First-principles data

LDA gives cesium sodium lanthanum chloride (Cs2NaLaCl6) [P4/mmm] (6 GPa) (remark: doubtful) a hole effective mass mh* harmonically averaged over directions of 2.921 m₀.
rev-vdW-DF2 gives Ge2Sc2Te5 [P-3m1] (P-3m1 site ordering, fraction of unlike pairs = 14%) an average DOS within approximately ±0.4 eV of the Fermi level of 0.219 states/eV per atom and a total energy with respect to the P-3m1 configuration with 29% unlike-atom pairs of -10.11 meV per atom.
PBE predicts that Ta2Nb4C3 [C2/m] (C2/m site ordering, fraction of unlike pairs = 50%) (remark: doubtful: it includes the strain energy of another functional's geometry) has a ΔHf of -0.57 eV per atom.
PBE+U gives Ca4Fe6O13 [Fmm2] a maximum site-projected spin moment of 4.210 μ_B.
LDA gives perovskite magnesium metagermanate (remark: doubtful: it includes the strain energy of another functional's geometry) a ΔHf of -2.43 eV per atom. Experiment gives MgGeO3 (phase not stated) a formation enthalpy of -1208.3 kJ/mol, or -2.5046 eV/atom (298 K).
WC gives ordered In0.5Al0.5P0.5Sb0.5 [P3m1] (cell parameters taken from InGaPSb) a calculated electronic band gap of 0.00 eV.
PBEsol gives YScN2 [P4/mmm] (-4.5% uniaxial strain along [100]) a lowest zone-center optical phonon frequency (negative if imaginary) of -183.8 cm⁻¹.
RPBE gives zinc-blende CdTe [F-43m] a volume of 38.5 Å³/atom. When it is measured, the volume is 34.01 Å³/atom (diffraction).
MACE-MPA-0 (machine-learned potential) predicts that CsKFe4As4 [Cmmm] (-2.25% uniaxial strain along [100]) has a volume of 20.8 Å³/atom.
PBEsol gives delta′-dititanium nitride (biaxial ε∥ = +1.6%, (001) plane) an average DOS within approximately ±0.2 eV of the Fermi level of 0.463 states/eV per atom.
PBEsol gives MgMnOSe [Pm] (biaxial ε∥ = +1%, (010) plane) a net magnetization of 0.00 Bohr magnetons per atom.
PBEsol predicts that K2Sr3La2O7 [Immm] (ε = +2.4% along [100], all other strain components zero) has an average nearest-neighbor distance of 2.418 Å, a d_min(O–first shell) of 2.305 Å and a longest O bond length in the first coordination shell of 2.892 Å.
revPBE predicts that Y2InBN4 [Cm] (remark: doubtful) has a hole effective mass mh* harmonically averaged over directions of 1.263 m₀.
LDA predicts that beta-cobalt metal has a net magnetization of 1.52 Bohr magnetons per atom. In the lab, Co (Fm-3m) shows a saturation moment per atom of 1.7 μB (fcc, approximate value).
r2SCAN predicts that PbCuPF [P4/mmm] has a K0 of 67 GPa.
PBEsol gives Ca2BiTaO6 [P21/c] a ΔHf of -2.53 eV per atom.
PBE gives CoNi2Cu3Sn2 [Pm] (+3% [100] uniaxial strain) an average DOS within approximately ±0.2 eV of the Fermi level of 0.602 states/eV per atom.
PET-MAD-S 1.6 (machine-learned potential) gives Zn2PbP2 [P-4m2] a ΔHf of 0.06 eV per atom.
LDA gives zinc blende hafnium(IV) carbide a GH of 24.77 GPa, a VRH Young's modulus of 70.92 GPa, a single-crystal elastic constant C11 of 182.2 GPa, a single-crystal elastic constant C12 of 168.9 GPa and a single-crystal elastic constant C44 of 54.78 GPa. Experimentally, HfC (Fm-3m) has a shear modulus of 193 GPa (polycrystal, 298 K, C/Hf 0.967, adjusted to zero porosity) and a Young's modulus of 424.4 GPa (298 K, density 11.94 g/cm3).
PBEsol predicts that rock-salt VC [Fm-3m] has a volume of 8.7 Å³/atom. In experiments on it, the volume is 9.14 Å³/atom (diffraction).
r2SCAN predicts that CuZnO2 [P-4m2] has a ΔHf of -1.03 eV per atom.
RPBE predicts that an atomically thin sheet of boron monoarsenide (BAs) has an ionization potential (IP) of 4.82 eV.
PBEsol gives Hg6SSe3Te2 [P3m1] a ΔHf of -0.15 eV per atom.
GLLB-SC gives Mg3Pb3Zn2S8 [C2/m] (remark: doubtful) an effective mass of electrons of 0.36 m₀.
PBEsol predicts that CuInPI [I2_12_12_1] (biaxial ε∥ = -1.5%, (100) plane) has a strain energy of 2.034 meV per atom and a mean in-plane normal stress in the tension-positive convention of -0.812 GPa.
MACE-MPA-0 (machine-learned potential) gives Sn2Ge7C3 [P3m1] a GH of 15.80 GPa, a VRH Young's modulus of 43.22 GPa, a single-crystal elastic constant C11 of 77.75 GPa, a single-crystal elastic constant C12 of 38.10 GPa, a single-crystal elastic constant C13 of 43.37 GPa and a single-crystal elastic constant C33 of 88.84 GPa.
SevenNet-l3i5 (machine-learned potential) predicts that SrCePdO4 [I4mm] (remark: without LO-TO splitting) has an ω_max(Γ) of 645 cm⁻¹.
PET-MAD-S 1.6 (machine-learned potential) predicts that an atomically thin sheet of WSeTe (-1.2% in-plane biaxial strain) has a strain energy of 3.035 meV per atom and an average in-plane stress σ2D (+ tensile, − compressive) of -1.187 N/m.
rSCAN gives Cu3PS4 [P21] (remark: doubtful: it includes the strain energy of another functional's geometry) a configurational energy (Pmn21 ordering taken as zero) of 134.2 meV per atom.
revTPSS predicts that Pb2BiNbO6 [P4/mmm] (2 GPa) has an average DOS within approximately ±0.2 eV of the Fermi level of 0.207 states/eV per atom.
LDA predicts that ordered Hf0.5Zr0.5W2 [F-43m] (biaxial ε∥ = +1.5%, (001) plane) has an average DOS within approximately ±0.2 eV of the Fermi level of 0.450 states/eV per atom.
HSE06@PBE gives barium zinc fluoride (BaZnF4) [Cmc2_1] (+0.5% [100] uniaxial strain) a calculated electronic band gap of 7.14 eV.